In the lab, CsCuS6 (P-1) shows a band gap of 2.2 eV.
Task: estimate the SCAN result for CsCuS6 (space group P-1).
Answer: computed VBM–CBM gap 1.14 eV

Task: estimate the AM05 result for TiP-type molybdenum monocarbide.
Answer: V/N 10.2 A^3/atom

Experiment gives RbF (Fm-3m) a volume of 22.43 Å³/atom (diffraction).
Q: What does r²SCAN give for rock-salt rubidium fluoride (space group Fm-3m)?
A: The V/N is 22.4 A^3/atom.

Task: estimate the r²SCAN0 result for paramelaconite (Cu$_4$O$_3$).
Answer: ΔE$_f$ -0.79 eV/atom

Experiment gives CaFeSi2O6 (C2/c) a volume of 11.27 Å³/atom (298 K, diffraction).
Q: What does r²SCAN+D4 give for CaFeSi2O6 (space group C2/c)?
A: The V/N is 11.1 A^3/atom.

When InSb (F-43m) is measured, a = 6.479 Å (298 K).
Task: estimate the r²SCANh result for zinc-blende InSb (space group F-43m).
Answer: a 6.533 Å

In the lab, ScB2 (P6/mmm) shows a Young's modulus of 480 GPa (experiment quoted from Levchenko et al.).
Q: What does optB88-vdW give for AlB2-type scandium diboride (space group P6/mmm)?
A: The shear modulus (isotropic average) is 193 GPa, the E (polycrystalline average) is 433 GPa, the aggregate Poisson's ratio is 0.124, the c$_{11}$ is 490 GPa, the c$_{12}$ is 51.0 GPa and the c$_{13}$ is 69.4 GPa.

As measured, Ga2Y (P6/mmm) has a formation enthalpy of -204.3 kJ/mol (powder, high-temperature direct synthesis calorimetry).
Task: estimate the revPBE result for Ga$_2$Y (space group P6/mmm).
Answer: ΔE$_f$ -0.65 eV/atom

In experiments on YB6 (Pm-3m), the Young's modulus is 383 GPa.
Task: estimate the vdW-DF-cx result for YB$_6$ (yttrium hexaboride) (space group Pm-3m).
Answer: shear modulus (isotropic average) 74.1 GPa, E (polycrystalline average) 195 GPa, aggregate Poisson's ratio 0.313, c$_{11}$ 459 GPa, c$_{12}$ 30.7 GPa and c$_{13}$ 30.7 GPa

In experiments on Co3Sn2S2 (R-3m), the ordered moment is 0.3 μB (rhombohedral shandite, for Co, earlier transport measurements as cited).
Q: What does optB86b-vdW give for Co3Sn2S2 (space group R-3m)?
A: The spin magnetic moment μ$_S$ on the cobalt atom is 0.35 μ_B.

Q: What does r²SCAN+rVV10 give for TlBiTe$_2$ (thallium bismuth ditelluride) (space group R-3m)?
A: The V/N is 34.7 A^3/atom.

Experiment gives AgAlTe2 (I-42d) a band gap of 2.3 eV.
Q: What does SCAN give for chalcopyrite silver aluminium telluride?
A: The computed minimum direct band gap is 1.50 eV.